Computed values

DFT (PBEsol) gives the (10-10) surface of WN in P63mc (10.0 Å film) a work function of 4.90 eV. Experimentally, WN (phase not stated) has a work function of 5 eV.
DFT (r2SCAN) gives La substituting for Lu (13-fold site) in Lu8Te in P-62m (1 in 24) a lattice constant a of 8.991 Å, a lattice constant c of 3.696 Å, a mean distance from the doped site to its 13 nearest neighbours of 3.550 Å and a change in volume per atom of 1.093 %.
DFT (r2SCAN) gives BaCu2Bi2O8 in R-3 (remark: doubtful: it includes the strain energy of another functional's geometry) an energy of formation of -1.03 eV/atom.
DFT (PBEsol) gives a neutral N vacancy defect (next to 3 Ta and 3 W) in trigonal TaWMoN3 in P3m1 (24-atom simulation cell, with respect to the elemental phases) a defect formation energy of 2.28 eV.
DFT (PBE) gives a neutral Mg-on-Li antisite (site 1 of 6) in hexagonal Li11Mg in P-6m2 (supercell of 48 atoms, under lithium-rich conditions) (remark: doubtful: it includes the strain energy of another functional's geometry) a defect formation energy of -0.16 eV.
PET-OMAD-S (machine-learned potential) predicts that trigonal ordered ZnSe0.5Te0.5 in P3m1 has a volume of 25.2 Å³/atom.
DFT (LDA) gives cubic ordered In0.75Ga0.25P in P-43m (remark: doubtful: it includes the strain energy of another functional's geometry) an energy of mixing from InP and GaP in the F-43m structure of 15.91 meV/atom.
DFT (LDA) gives orthorhombic CdSn3O4 in Amm2 an energy of formation of -1.25 eV/atom.
PET-OMat-S+D3(BJ) (machine-learned potential) gives Si substituting for P in wurtzite BP in P63mc (1 in 18) a substitution energy of 1.60 eV.
revPBE gives In at the Zn position in monoclinic Zn2Al3 in C2/m (on 1 of 14 sublattice sites) a density of states within about 0.4 eV of the Fermi level of 0.352 states/eV per atom.
DFT (r2SCAN) predicts that monoclinic HfGe2Si3N8 in C2 has a lattice constant a of 9.548 Å, a lattice constant b of 6.637 Å and a lattice constant c of 6.537 Å.
DFT (r2SCAN) gives a (0001)-oriented surface of hexagonal Pt2Sn3 in P6_3/mmc (19.5 Å thick film) a theoretical band gap of 0.00 eV.
WC gives a neutral Hf vacancy defect in orthorhombic ordered Hf0.5Zr0.5O2 in Pban (24-atom simulation cell, with respect to the elemental phases) (remark: doubtful: it includes the strain energy of another functional's geometry) a defect formation energy of 16.72 eV.
DFT (PBEsol) predicts that ScRuP in P-62m has a lattice constant a of 6.483 Å and a lattice constant c of 3.606 Å.
DFT (r2SCAN) predicts that a sheet of GeAsSe in Pnna (2 layers) has an electron affinity of 3.79 eV.
TPSS gives the (010) surface of TiSiN2O in Cc (11.6 Å film) (remark: doubtful: it includes the strain energy of another functional's geometry) a surface energy of 1.54 J/m2.
PBEsol+D3(BJ) gives an atomically thin sheet of rhombohedral bismuth triiodide (N = 3 layers) an electron affinity of 4.04 eV.
PET-OMat-S+D3(BJ) (machine-learned potential) predicts that tetragonal zircon bismuth vanadate has a volume of 14.6 Å³/atom. Measurements on it find a volume of 14.63 Å³/atom (diffraction).
r²SCAN+D3(BJ) predicts that monoclinic NbSeSBr2 in C2/m has a mean spacing of the layers of 6.443 Å.
PBE+D3(BJ) gives Pb at the In position (next to 1 As and 3 P) in rhombohedral ordered InP0.5As0.5 in R3m (on 1 of 14 sublattice sites) (remark: doubtful) a net spin moment of the cell of 0.000 μB and a largest spin moment on one atom of 0.000 μB.
DFT (PBE) predicts that the (100) surface of InAl2PAs2 in Imm2 (6.1 Å film) has an ionization energy of 5.29 eV.
DFT (LDA) gives an atomically thin sheet of orthorhombic Ge2PBr in Pmn2_1 (1L) an ionization energy of 5.52 eV.
SevenNet-0 (machine-learned potential) predicts that monoclinic In3GaP3As in Cm has a volume of 25.6 Å³/atom.
DFT (PBEsol) predicts that ScTaGaAl in Pmm2 has a lattice constant a of 2.909 Å, a lattice constant b of 4.017 Å, a lattice constant c of 5.845 Å, a density of 7.843 g/cm³, a mean distance to the nearest neighbour of 2.801 Å and a shortest distance between two atoms of 2.737 Å.